Simulation summary

## ordered HgSe0.75S0.25 in Pm, No. 6
rev-vdW-DF2 results
remark: doubtful: the cell and its end members may not have kept one structure
formation energy referenced to the Pnma phases of HgS and HgSe: 3.638 meV per atom

## intermetallic SrZn2InGa in I4mm, No. 107, neutral Zn antisite on the Sr site, 25-atom cell
SOGGA results
DOS near E_F (about ±0.4 eV): 0.364 states/eV per atom

## Be2H3BO5 in P1, No. 1, neutral O vacancy (site 2 of 5), 33-atom cell
PBE0-1/3 results
calculated widest DOS gap near the Fermi level E_F: 7.162 eV
calculated occupied-unoccupied gap: 7.162 eV

## Mg4Cd6SeS3Te6 in C2
r2SCAN results
heat of formation: -0.83 eV/atom

## strontium vanadium oxide SrV3O8 in C2/m, No. 12, (100) facet, 8.6 Å film
SOGGA results
remark: doubtful: it includes the strain energy of another functional's geometry
E_surf: 1.10 J m⁻²

## intermetallic Mg2Ga2Al3(100) surface in C2/m, No. 12, 9.4 Å film
HSE06 results
DOS near E_F (about ±0.2 eV): 0.209 states/eV per atom

## intermetallic MoCr4Ir in F-43m, No. 216, Co at the Ir position, 1 in 4
PBEsol results
remark: doubtful
net spin magnetization integrated over the cell: 0.159 Bohr magnetons
highest spin magnetic moment among all atomic sites: 0.187 Bohr magnetons

## copper indium aluminum oxide CuIn4AlO8 in F-43m, No. 216
r²SCAN+D3(BJ)-ATM results
DOS near E_F (about ±0.4 eV): 0.386 states/eV per atom
spin polarization near E_F: -37.62 %
highest spin magnetic moment among all atomic sites: 0.177 Bohr magnetons

## cadmium gallium tin oxide CdGa2SnO6 in C2/c, No. 15
LDA results
remark: doubtful: it includes the strain energy of another functional's geometry
heat of formation: -1.76 eV/atom

## TiO2-II in Pbcn, No. 60, Ge at the Ti position, 1 in 8
HSE06 results
calculated widest DOS gap near the Fermi level E_F: 3.936 eV
calculated occupied-unoccupied gap: 3.936 eV
measured: TiO2 (Pbcn): band gap 3.18 eV (powder, nanostructure, valence-loss EELS and UV-VIS diffuse reflectance)

## ordered Ta0.5Nb0.5N in P3m1, No. 156, O at the N position (site 3 of 8), 3.12% O
HSE12s results
DOS near E_F (about ±0.4 eV): 0.108 states/eV per atom

## lanthanum indium germanide La2InGe in Amm2, No. 38, (010) facet, 9.2 Å film
r2SCAN results
average nearest-neighbor distance ⟨d_NN⟩: 2.962 angstrom
slab thickness between the outermost nuclei: 7.162 angstrom
shortest interatomic distance: 2.753 angstrom

## Hg2Zn5Cd3S2Te8 in P1, No. 1
PET-OMat-S+D3(BJ) (machine-learned potential) results
Voigt–Reuss–Hill shear modulus: 18.20 GPa
isotropic Young's modulus in the Voigt–Reuss–Hill (VRH) scheme: 48.35 GPa
maximum phonon frequency at Γ (simulation cell): 289.4 cm-1
formation energy referenced to the I-4 phases of HgZn4STe4 and HgCd4STe4: 2.324 meV per atom
Poisson's ratio from the Hill-averaged bulk and shear moduli: 0.328
polycrystalline longitudinal elastic wave velocity v_l: 3.412 km/s

## intermetallic Ti6RuFe, (100)-oriented film, about 11 Å thick ({110} on the underlying tetragonal axes), with Mn for the outermost Fe
PBEsol results
DOS near E_F (about ±0.2 eV): 1.175 states/eV per atom

## La2Rh2In in P4/mbm, Y substituting for La, 1 in 12
HSE06 results
substitutional energy: -0.05 eV

## LaSeO3F in P2_1/m, No. 11
SevenNet-l3i5+D3(BJ) (machine-learned potential) results
Voigt–Reuss–Hill shear modulus: 14.27 GPa
isotropic Young's modulus in the Voigt–Reuss–Hill (VRH) scheme: 38.16 GPa
Poisson's ratio from the Hill-averaged bulk and shear moduli: 0.337
polycrystalline longitudinal elastic wave velocity v_l: 3.764 km/s
aggregate shear-wave velocity V_S: 1.865 km/s
elastic Debye temperature θ_D: 232.7 K

## magnesium lead tin sulfide Mg2Pb2SnS5 in R3m, No. 160, neutral Pb vacancy (site 1 of 2), 30-atom cell, from the pure elements
PET-OMat-S (machine-learned potential) results
E_f: 1.21 eV

## intermetallic LuAg4(101) surface in I4/m, No. 87, 10.5 Å film
HSE06 results
remark: doubtful
DOS near E_F (about ±0.2 eV): 0.399 states/eV per atom

## HfZrV2C3N in P2/m, No. 10
HISS+SOC results
remark: doubtful: it includes the strain energy of another functional's geometry
formation energy referenced to the R-3m phases of Hf2V2C3N and Zr2V2C3N: 2.031 meV per atom

## Sc2CS in R-3m, No. 166, neutral Sc vacancy, 28-atom cell, from the pure elements
LDA results
remark: doubtful: it includes the strain energy of another functional's geometry
E_f: 7.84 eV

## lutetium copper oxide LuCuO2 in P6_3/mmc, No. 194
PBEsol results
calculated widest DOS gap near the Fermi level E_F: 2.451 eV
calculated occupied-unoccupied gap: 2.451 eV

## intermetallic Sc2RhGa8 in Cmmm, No. 65, Ta at the Sc position, 1 in 6
r2SCAN results
substitutional energy: 1.99 eV

## intermetallic Cu4Pt4Au in Imm2, No. 44
PET-OMAD-S (machine-learned potential) results
aggregate shear-wave velocity V_S: 1.786 km/s
elastic Debye temperature θ_D: 250.6 K

## intermetallic Ba4Mg2RhCu in P-6m2, No. 187, neutral Mg antisite on the Cu site, 32-atom cell, from the pure elements
vdW-DF2 results
remark: doubtful: it includes the strain energy of another functional's geometry
E_f: 0.96 eV